First-principles data

In experiments on BaSi2 (orthorhombic, Pnma), the highest zone-centre phonon is 486 cm⁻¹ (film, Raman microscopy). Within PBE, trigonal BaSi₂ (+1.5% shear strain between [11-20] and [0001]) (remark: without LO-TO splitting) is found to have a highest optical phonon frequency at Γ of 392 cm^-1.
MgZnO₂ [R3̄m, #166] (-1.5% biaxial strain in the (0001) plane) was studied in LDA (remark: without LO-TO splitting), where its highest optical phonon frequency at Γ equals 568 cm^-1.
Within PET-OMat-S (machine-learned potential), Fe2CoPd [P4/mmm] (-1.5% biaxial strain in the (001) plane) (remark: without LO-TO splitting) is found to have a highest optical phonon frequency at Γ of 241 cm^-1.
Within PBE, Cs₂SnBr₆ [Fm3̄m, #225] (on the lattice of Cs2SnI6) (remark: without LO-TO splitting) is found to have a highest optical phonon frequency at Γ of 190 cm^-1.
Measurements on unstrained KTaO3 (Pm-3m) find a highest zone-centre phonon of 543 cm⁻¹ (powder, 300 K, infrared reflectivity). Within r2SCAN, KTaO₃ [Pm3̄m, #221] (-1.5% uniaxial strain along [111]) (remark: without LO-TO splitting) is found to have a highest optical phonon frequency at Γ of 544 cm^-1.
Within MACE-MPA-0+D3(BJ) (machine-learned potential), α-BeCl₂ (+1% biaxial strain in the (100) plane) (remark: without LO-TO splitting) is found to have a highest optical phonon frequency at Γ of 664 cm^-1.
Within MACE-MPA-0 (machine-learned potential), TaWNi₃Cu [R3m, #160] (remark: without LO-TO splitting) is found to have a highest optical phonon frequency at Γ of 387 cm^-1.
When unstrained Ge (Fd-3m) is measured, the highest zone-centre phonon is 301 cm⁻¹ (Raman spectroscopy). Within Tersoff (force field), 4H-Ge (-4.5% biaxial strain in the (0001) plane, other dimensions held) (remark: without LO-TO splitting) is found to have a highest optical phonon frequency at Γ of 376 cm^-1.
Within PET-OMAD-S (machine-learned potential), ZrHfO₄ [P4̄m2, #115] (at 3 GPa) (remark: without LO-TO splitting) is found to have a highest optical phonon frequency at Γ of 653 cm^-1.
Within r2SCAN, GaAlAsSb [Pmm2, #25] (remark: without LO-TO splitting) is found to have a highest optical phonon frequency at Γ of 349 cm^-1.
Within MACE-MPA-0 (machine-learned potential), LiAg₂Cd [Fm3̄m, #225] (remark: without LO-TO splitting) is found to have a highest optical phonon frequency at Γ of 259 cm^-1.
Experimentally, MgGeO3 (R-3) has a highest zone-centre phonon of 722 cm⁻¹ (powder, Raman and infrared spectroscopy). Within PBE, MgGeO₃ [C2/m, #12] (remark: without LO-TO splitting) is found to have a highest optical phonon frequency at Γ of 808 cm^-1.
Within MACE-MPA-0+D3(BJ) (machine-learned potential), ScTaO4 [P-4m2] (remark: without LO-TO splitting) is found to have a highest optical phonon frequency at Γ of 661 cm^-1.
Within MACE-MPA-0 (machine-learned potential), BaSrGa₂As₂ [Pm, #6] (remark: without LO-TO splitting) is found to have a highest optical phonon frequency at Γ of 178 cm^-1.
Within PBEsol, SrPtSb [P6̄m2, #187] (+0.75% biaxial strain in the (0001) plane) (remark: without LO-TO splitting) is found to have a highest optical phonon frequency at Γ of 183 cm^-1.
Within r2SCAN, MoCSi [I4mm] (+1.6% biaxial strain in the (001) plane) (remark: without LO-TO splitting) is found to have a highest optical phonon frequency at Γ of 504 cm^-1.